NaAg₂ (space group Fd3̄m) (+1.5% biaxial strain in the (001) plane, other dimensions held) was studied in PBEsol, where its ab-plane electron-phonon resistivity at 300 K equals 5.790 μΩ-cm, its c-axis electron-phonon resistivity at 300 K equals 5.802 μΩ-cm, its λe-ph equals 0.196 and its electronic MFP λe (T = 300 K) equals 24.83 nm. Experimentally, ZrB2 (P6/mmm) at ambient pressure has a resistivity of 6.36 μΩ cm (polycrystal, 99% dense, 298 K, van der Pauw) and a resistivity of 9.2 μΩ cm (298 K). AlB2-type ZrB₂ (at 5 GPa) was studied in PBEsol, where its ab-plane electron-phonon resistivity at 300 K equals 4.168 μΩ-cm, its c-axis electron-phonon resistivity at 300 K equals 5.242 μΩ-cm, its λe-ph equals 0.111 and its electronic MFP λe (T = 300 K) equals 54.23 nm.